r2SCAN+rVV10 gives the monoclinic Zn2SnGeN4 (230) surface in #7 (remark: may be polar) an E_surf of 2.04 J/m2.
r2SCAN+rVV10 gives tetragonal Sr3MgSe4 in #123 a theoretical density of 4.43 g/cm3, a signed distance to the hull of all other phases (positive above) of 88 meV per atom and an atomisation energy per atom of 4.38 eV atom⁻¹.
r²SCAN predicts that orthorhombic La5ScIn6 in #71 has a shear modulus μ of 20 GPa and a tensile modulus of 54 GPa.
r2SCAN+rVV10 gives monoclinic ordered SnTe0.75S0.25 in #13 a volume of 30.5 Å^3/atom.
RPBE predicts that the (001) surface of GaSn2Bi in I-42d (remark: relaxed again to a volume 10% larger than its try's) has a RPBE-calculated hydrogen adsorption energy ΔE_H* of 0.26 eV.
As measured, Lu2V2O7 (Fd-3m) has an ordered moment of 0.97 μB (powder, for V, 5 K, SQUID saturation moment per V) and a net moment of 0.176 μB/atom (at 5 K, by magnetisation measurements, on a polycrystal). r2SCAN+U predicts that pyrochlore Lu2V2O7 has a highest magnetic moment on any atom of 0.84 μ_B, a saturation magnetisation μ_0M_s of 0.19 T and an E(lowest non-FM order) − E(FM) of 5.9 meV per magnetic atom.
r²SCAN gives hexagonal ThNi2Zn3 in #191 a ΔE_f of -0.39 eV atom⁻¹.
r²SCAN gives orthorhombic Cd3V2O8 in #64 a volume of 13.3 Å^3/atom.
the study of doping limits (r2SCAN, against HSE06's band edges) predicts that B20 OsSi has an n-type dopability limit below the conduction-band minimum (CBM) of 0.36 eV and a p-type Fermi level limit above E_v of -0.86 eV.
the study of doping limits (r2SCAN, against HSE06's band edges) predicts that CaGeO3 perovskite in #62 has an n-type dopability limit below the conduction-band minimum (CBM) of -0.22 eV and a p-type Fermi level limit above E_v of 1.16 eV.
r²SCAN gives the rhombohedral Hf5Tl2C3 (01-12) surface in #166 an E_surf of 1.91 J/m2.
evGW0 predicts that tetragonal LiSrN in #131 has a calculated electronic band gap of 1.29 eV.
r²SCAN gives trigonal V2Re in #164 a theoretical density of 11.73 g/cm3, a signed distance to the hull of all other phases (positive above) of 19 meV per atom, an atomisation energy per atom of 6.00 eV atom⁻¹ and a DOS at E_F of 0.54 per eV per atom.
r²SCAN gives tetragonal Nb8Rh in #139 a volume of 17.4 Å^3/atom.
r²SCAN gives rhombohedral Ta2V3Os in #166 a bulk elastic modulus of 248 GPa.
r2SCAN+rVV10 gives orthorhombic LaGe in #63 a total magnetic moment per atom of 0.00 μ_B/atom.